Computed values

r2SCAN gives tetragonal Al3Ni2W (P4/mmm) a mean atomic volume of 13 Å3/atom. r2SCAN predicts that monoclinic N3Nb3SbTa (Cm) has a mean atomic volume of 14 Å3/atom. HSE12s predicts that monoclinic AuCuI4RbTl (C2) (uniaxial strain ε = +0.5% along [100]) (remark: without LO-TO splitting) has a highest phonon wavenumber at q = 0 (without LO–TO splitting) of 238 cm⁻¹. rVV10 gives Sb2O3 (P21/c) (-2.4% biaxial strain in the (010) plane) a computed band gap Eg of 2.3 eV. Experiment gives unstrained Sb2O3 (phase not stated) a band gap of 4.2 eV. r2SCAN predicts that monoclinic Ag2Se3Sr2 (C2/m) has a formation enthalpy of -1.4 eV per atom. HSE06 predicts that orthorhombic BeCd2HgS4 (Pmm2) (remark: without LO-TO splitting) has a highest phonon wavenumber at q = 0 (without LO–TO splitting) of 522 cm⁻¹. PBEsol predicts that trigonal Br6PbRbTl (P312) (remark: doubtful) has a mh* (harmonic average over directions) of 3.982 m0. OFR2 gives orthorhombic CoNiRuW (Pmmm) (ε_biax = +2% in the (001) plane) a density of electronic states g(E) within roughly 0.2 eV on either side of the Fermi level of 0.700 states/eV per atom, a mean carrier speed at the Fermi energy of 3.012 10⁵ m/s, a spin polarization near EF of -5.52 % and a largest on-site spin moment of 0.830 Bohr magnetons. PET-OMat-S (machine-learned potential) predicts that WRh (P4/mmm) has a mean atomic volume of 15 Å3/atom. HSE06 predicts that tetragonal CuHfNi (I4mm) (same cell size and shape as HfPdNi) has a computed band gap Eg of 0.0 eV. LDA predicts that rhombohedral HfHgI6 (R-3) has an incompressibility of 33 GPa. PBEsol gives trigonal HfPtS6V (P3m1) a largest on-site spin moment of 1.433 Bohr magnetons. HSE06 gives GaAl2N3 (I-4m2) (-1.5% uniaxial strain along [001]) a computed band gap Eg of 4.6 eV. Measurements on GaAl2N3 (alloy, P63mc) find a band gap of 4.87 eV (film, optical transmittance and reflectance). SG4 gives orthorhombic Cd3Hg3Se2Te4 (C222) a polycrystalline transverse sound velocity of 1.398 km/s and a Debye temperature (elastic) of 147.0 K. LDA gives Y6AlGaN2 (Fm-3m) a density of electronic states g(E) within roughly 0.2 eV on either side of the Fermi level of 0.366 states/eV per atom. PBEsol gives BaPtCuGe2 (I-4m2) a density of electronic states g(E) within roughly 0.2 eV on either side of the Fermi level of 0.577 states/eV per atom. PBEsol predicts that tetragonal CuHfPd2 (I4/mmm) has a formation enthalpy of -0.7 eV per atom. HSE12 predicts that orthorhombic ordered Sr0.5Ca0.5Mg2GaSn (Amm2) has a density of electronic states g(E) within roughly 0.2 eV on either side of the Fermi level of 0.219 states/eV per atom. HSE06 predicts that NaLi3Be2Te3S (Cm) has a computed band gap Eg of 3.2 eV. HSE06 gives Ti4GaSn (P-6m2) (-1.5% biaxial strain in the (11-20) plane) a mean atomic volume of 17 Å3/atom. PBEsol gives MnSn (P213) (on the lattice of MnGe) a lowest zone-center optical phonon frequency (negative if imaginary) of 124.3 cm⁻¹. MACE-MPA-0 (machine-learned potential) predicts that Si (Ia-3) (+1.5% uniaxial strain along [001]) has a mean atomic volume of 19 Å3/atom. Experiment gives unstrained Si (Ia-3) a volume of 18.26 Å³/atom (diffraction). PBEsol+DMFT gives cubic NTi4 (Pm-3m) a long-time d-shell moment in the paramagnet (maximum over sites) of 0.353 Bohr magnetons, an instantaneous d-shell moment (maximum over sites) of 1.716 Bohr magnetons and a quasiparticle mass enhancement of 1.272. HSE06 gives hexagonal Cd3S2Te (P63mc) a computed lowest direct bandgap of 0.748 eV. LDA gives Ba3In2Zn (P4/mmm) (on the lattice of Ba3Mg2Zn) a density of electronic states g(E) within roughly 0.2 eV on either side of the Fermi level of 0.886 states/eV per atom. PET-MAD-S 1.6 (machine-learned potential) gives monoclinic AlKSSe (C2) a formation enthalpy of -1.4 eV per atom. PBEsol gives Ta2TiCo9 (P-3m1) an incompressibility of 263 GPa. r2SCAN predicts that Pb3HgSTe3 (Amm2) has a lowest zone-center optical phonon frequency (negative if imaginary) of 26.01 cm⁻¹, a mean κ_lat (T = 300 K) of 0.580 W/m·K and an orientation-averaged phonon thermal conductivity at 300 K for isotopically pure material of 0.582 W/m·K. LDA gives rhombohedral AsSbSnZn (R3m) a mean atomic volume of 27 Å3/atom. HSE06 predicts that monoclinic N3Nb2Ti2 (C2/m) has a density of electronic states g(E) within roughly 0.2 eV on either side of the Fermi level of 0.365 states/eV per atom. PET-MAD-S 1.6 (machine-learned potential) predicts that orthorhombic CSi7 (Pmm2) (uniaxial strain ε = +1.2% along [010]) has a mean atomic volume of 17 Å3/atom. HSE06 gives tetragonal CaLi2Pt (P4/mmm) a density of electronic states g(E) within roughly 0.2 eV on either side of the Fermi level of 0.247 states/eV per atom, a Hill-averaged shear modulus GH of 20.16 GPa, a Hill-averaged Young's modulus of 51.36 GPa, an elastic constant C11 of 74.53 GPa, an elastic constant C12 of 47.26 GPa and an elastic constant C13 of 16.69 GPa.